| Compound | Symmetry | System | Theory | Remark | Result | lab value |
|---|---|---|---|---|---|---|
| MgPbP2 | I-42d | - | TASK | - | conduction-band effective mass 0.20 m₀ | - |
| Zr3Ru2Ir | P4/mmm | - | HSE12s | - | mean atomic volume 17 Å³/atom | - |
| Ir4Co3Ni3 | Pmmn | 2 + 2 superlattice | PET-OMat-S (machine-learned potential) | - | bulk modulus B 212 GPa | - |
| FeNi5 | Cmmm | - | EAM (force field) | - | mean atomic volume 11 Å³/atom | - |
| 1T-NbSe2 | P-3m1 | - | PBEsol+DMFT | - | largest long-lived d-shell local moment in the paramagnetic state 0.171 Bohr magnetons; instantaneous d-shell moment (maximum over sites) 1.707 Bohr magnetons; m*/m_band 1.122 | - |
| Ti3Nb3Si2 | Pmm2 | 1 + 1 superlattice | r²SCAN | - | electronic density of states near the Fermi level (within about 0.4 eV) 0.828 states/eV per atom | - |
| Au4AgIn | Cmmm | - | GGA-PBEsol | - | formation enthalpy -0.1 eV per atom | - |
| Co2NiPtCu6 | Pm | - | GGA-PBEsol | - | electronic density of states near the Fermi level (within about 0.4 eV) 0.752 states/eV per atom; spin polarization P close to the Fermi level -39.73 %; maximum atom-resolved spin moment 1.613 Bohr magnetons | - |
| Hf3Zr3CN | P3 | 1 + 1 superlattice | PET-OMAD-S (machine-learned potential) | - | bulk modulus B 127 GPa | - |
| ZnIn2GeAs2P2 | Fmm2 | 1 + 1 superlattice | HSE | - | average nearest-neighbor distance around P (CN = 4) 2.473 Å | - |
| Y2Co3RuGe4 | P-4m2 | - | MGGAC | - | theoretical E_g 0.0 eV | - |
| MoPdPt | Cmmm | 1 + 1 superlattice | GGA-PBEsol | - | Debye temperature Θ_D from the average sound velocity 382.0 K | - |
| FrCsPtH2 | P4/nmm | 4 + 4 superlattice | r²SCAN | - | formation enthalpy -0.4 eV per atom | - |
| Na2SrSeS | P-3m1 | 2 + 2 superlattice | SOGGA | - | m_h* (harmonic average over directions) 0.686 m₀ | - |
| CoRhIn4 | Pmmm | 1 + 1 superlattice | SevenNet-0 (machine-learned potential) | - | mean atomic volume 21 Å³/atom | - |
| CrSCl | - | sheet | r2SCAN+rVV10 | - | magnetization M 1.0 μB/atom | - |
| magnesium carbodiimide (MgCN2) | R-3m | - | RPA@r2SCAN | - | formation enthalpy -0.7 eV per atom | formation enthalpy -60.3 kcal/mol (298 K) |
| ZrPdCuIn | P42/mmc | - | MACE-MPA-0 (machine-learned potential) | - | mean atomic volume 18 Å³/atom | - |
| TiTa | Pmmn | - | HSE | - | theoretical E_g 0.0 eV | - |
| RhSn2 | Cmce | - | WC | - | electronic density of states near the Fermi level (within about 0.4 eV) 0.377 states/eV per atom | - |
| L12 TiRh3 | - | - | RPA@r2SCAN | - | formation enthalpy -0.6 eV per atom | - |
| cubic Laves phase TaCr2 | - | - | MACE-MPA-0 (machine-learned potential) | - | formation enthalpy -0.1 eV per atom | formation enthalpy -27 kJ/mol, or -0.0933 eV/atom (cubic, 298 K) |
| CrZrTaC3 | Imm2 | - | r²SCAN | - | theoretical E_g 0.0 eV | - |
| C15 ZrMn2 | Fd-3m | - | DFT-LDA | doubtful | formation enthalpy -0.2 eV per atom | ZrMn2 (P63/mmc): formation enthalpy -66.6 kJ/mol (high-temperature drop calorimetry) |